First-principles data

At the r2SCAN shifted to the HSE06 gap level, high-temperature clinoenstatite (magnesium metasilicate) shows a n(0) of 1.61, a high-frequency relative permittivity of 2.59, a refractive index at a wavelength of 589 nm of 1.62, an optical birefringence (λ → ∞) of 0.016, a birefringence at 589 nm of 0.016 and an Abbe number of 80. Experiment gives MgSiO3 (Pbca) an electronic permittivity of 2.66 (along c, 60 K, polarised infrared reflectance). Experiment gives MgSiO3 (clinoenstatite) a refractive index of 1.66 (at 589 nm, single listed index). Experiment gives MgSiO3 (enstatite, Pbca) a size of the birefringence of 0.009 (single crystal, at 589 nm, natural gem mineral).